First-principles data

* FeB-type ThSi: r2SCAN+rVV10 atomic volume 24.2 A^3/atom [observed: volume 24.08 Å³/atom (diffraction)]
* Th2N2Te [I4/mmm, tetragonal], (001)-oriented surface: r2SCAN+rVV10 γ_surf 0.92 J m⁻²
* Ga12In8La11CaO48 [F222, orthorhombic]: r2SCANh calculated band gap 0.31 eV
* Ga16FeBi7S32 [I4, tetragonal]: DFT (r2SCAN) net spin moment 0.05 μB per atom
* WTi4C5 [R-3m, rhombohedral]: r2SCAN+rVV10 atomic volume 10.1 A^3/atom
* Y6CN2 [C2/m], (20-3) surface: r2SCAN+rVV10 γ_surf 1.30 J m⁻²
* AlInCu2SeS3 [P1, triclinic], (1-10)-oriented surface: r2SCAN+rVV10 γ_surf 0.67 J m⁻²
* Cd2RhTb [Cmcm, orthorhombic]: r2SCAN+rVV10 (remark: 4f moments left out) net spin moment 0.00 μB per atom